Computed values

Compound	Space group	System	Functional	Remark	Formation enthalpy [eV atom⁻¹]	measured
Mg$_5$CdPb$_6$O$_{12}$	#107	-	r²SCAN+rVV10	-	-1.7	-
Si$_3$GeAs$_4$O$_2$	#1	-	PBEsol	-	-0.6	-
TiSi2O6	C2	-	PBEsol	-	-2.9	-
PbO	#129	atomically thin sheet, 1-layer-thick film	r²SCAN+rVV10	-	-1.2	-
4Hc-TaSe$_2$	#186	atomically thin sheet, 1-layer-thick film	MACE-MPA-0 (machine-learned potential)	doubtful: it includes the strain energy of another functional's geometry	-0.8	-
Pd$_2$HgCoO$_4$	#12	-	LDA	-	-0.7	-
Zn$_3$Cd$_2$HgS$_6$	#1	-	PET-OMat-S (machine-learned potential)	-	-0.6	-
CeNiAs	#194	-	SevenNet-0 (machine-learned potential)	-	-1.1	-
Ba$_2$Sr$_2$HfZr$_3$O$_{12}$	#99	-	PBEsol	-	-3.4	-
Al6AsP2Sb3	P31m	-	MACE-MPA-0 (machine-learned potential)	-	-0.3	-
Mg$_3$ZnSi$_4$N$_8$	#1	-	r2SCAN	doubtful: it includes the strain energy of another functional's geometry	-1.3	-
InGaSe$_2$	#8	-	SevenNet-0+D3(BJ) (machine-learned potential)	-	-0.5	-
PdIn$_4$	#68	-	MACE-MPA-0 (machine-learned potential)	-	-0.2	-
Al5PAs4	Cm	-	PBEsol	-	-0.5	-
Al$_5$Ga$_3$P$_7$Sb	#8	-	PBE+D3(BJ)	-	-0.4	-
Ni$_3$Cd$_2$Sn$_2$	#12	-	PET-OMat-S (machine-learned potential)	-	-0.1	-
Ba$_2$BiPbO$_6$	#12	-	SevenNet-l3i5 (machine-learned potential)	-	-1.8	-
In2Ga4PSbAs4	Pm	-	LDA	-	-0.2	-
LiSbTe$_2$	#164	-	PET-MAD-S 1.6 (machine-learned potential)	-	-0.5	-
SnPb$_3$O$_4$	#107	-	rev-vdW-DF2	-	-1.3	-
monoclinic GaTe	-	atomically thin sheet, 1-layer-thick film	PET-MAD-S 1.6 (machine-learned potential)	doubtful: it includes the strain energy of another functional's geometry	-0.4	-
NbSe$_2$	#194	atomically thin sheet, 1-layer-thick film	PBE+D3(BJ)	-	-0.7	-
Ta$_3$Nb$_3$P$_2$N$_4$	#1	-	PBEsol	-	-0.9	-
Li4SeSO8	P-1, No. 2	-	PBE	doubtful: it includes the strain energy of another functional's geometry	-1.5	-
V2HfTa2C5	Immm	-	PET-OMAD-S (machine-learned potential)	-	-0.7	-
HfTi2N3	P-3m1	-	PBEsol	-	-1.9	-
SnSi$_5$Ge$_{10}$	#44	-	LDA	doubtful: it includes the strain energy of another functional's geometry	0.0	-
HfZrN$_2$	#12	-	MS2	doubtful: it includes the strain energy of another functional's geometry	-1.9	-
Ga$_4$P$_2$NAs	#46	-	PBEsol	-	-0.3	-
NbMoS$_4$	#8	-	PBE+D3(BJ)	-	-1.1	-
Al2Pd3	I4/mmm	-	r2SCAN	doubtful: it includes the strain energy of another functional's geometry	-0.9	-
ZrTiO$_4$	#51	-	SevenNet-l3i5+D3(BJ) (machine-learned potential)	-	-3.2	ZrTiO4 (alloy, Pbcn): formation enthalpy -2024 kJ/mol (298.15 K, oxide-melt solution calorimetry)